r²SCAN run on monoclinic MgAg2SnTe3Se in Cm, #8 finished: lattice constant a = 8.976 Å, lattice constant b = 8.872 Å, lattice constant c = 7.831 Å, density = 5.332 g/cm³, mean distance to the nearest neighbour = 2.680 Å
r²SCAN run on fluorite-type PtAl2 in Fm-3m, -1% uniaxial strain along [111] finished: volume = 17 Å³/atom; vs measured: unstrained PtAl2 (Fm-3m): volume 17.20 Å³/atom (diffraction)
MACE-MPA-0 (machine-learned potential) run on orthorhombic Mg2Hg2S3Se in Cmm2, #35 finished: volume = 26 Å³/atom
EAM (force field) run on NiAg3Al3 in R3m finished: shear modulus (Hill average) = 33.78 GPa, Young's modulus (Hill average) = 91.61 GPa, elastic constant C11 = 168.0 GPa, elastic constant C12 = 87.86 GPa, elastic constant C13 = 74.77 GPa, elastic constant C33 = 146.6 GPa
EAM (force field) run on Zr4PtCu in I422, +1% biaxial strain in the (100) plane finished: energy relative to the unstrained cell = 0.603 meV/atom, mean in-plane stress, positive in tension = 0.468 GPa
PBEsol run on orthorhombic Hf4Fe4Cu2Rh2AlIn3 in Fmm2, #42, +1% biaxial strain in the (001) plane, other dimensions held (remark: doubtful) finished: net moment = 0.1 μB/atom
HSE06 run on rhombohedral NiZrO3 in R-3, #148 (remark: doubtful: two programs disagree under PBEsol) finished: calculated smallest direct gap = 5.125 eV
PBEsol run on monoclinic La2ScLuO6 in Pm, #6 finished: calculated band gap = 3.4 eV
r²SCAN run on monoclinic Ni3PtAu2Cu9 in Cm, #8 finished: net moment = 0.1 μB/atom
PBEsol run on orthorhombic Au6InSn in Cmmm, #65 finished: volume = 19 Å³/atom
PBEsol run on cubic CaTiO3 in Pm-3m finished: calculated band gap = 1.9 eV; vs measured: CaTiO3 (Pnma): band gap 3.6 eV (approximate)
PBEsol run on cubic TiAl3N4 in Pm-3m, #221, on the lattice of Al3InN4 finished: calculated band gap = 0.0 eV
SevenNet-l3i5 (machine-learned potential) run on orthorhombic CoFeBi2O8 in Cmmm, #65 finished: volume = 13 Å³/atom
PET-MAD-S 1.6 (machine-learned potential) run on tetragonal Ti10Zn8InGa in I4/mmm, #139 finished: shear modulus (Hill average) = 46.51 GPa, Young's modulus (Hill average) = 121.4 GPa, elastic constant C11 = 156.9 GPa, elastic constant C12 = 49.50 GPa, elastic constant C13 = 97.00 GPa, elastic constant C33 = 145.3 GPa
r²SCAN run on tetragonal YScAu2Cd2 in P4/mmm, #123, +3% biaxial strain in the (110) plane, other dimensions held finished: mean distance to the nearest neighbour = 3.028 Å, shortest distance from Au to its first shell of neighbours = 3.003 Å, longest distance from Au to its first shell of neighbours = 3.739 Å
r²SCAN run on monoclinic Cu2HgSiTe3S in Pc, #7 finished: mean electron mass = 0.11 m_e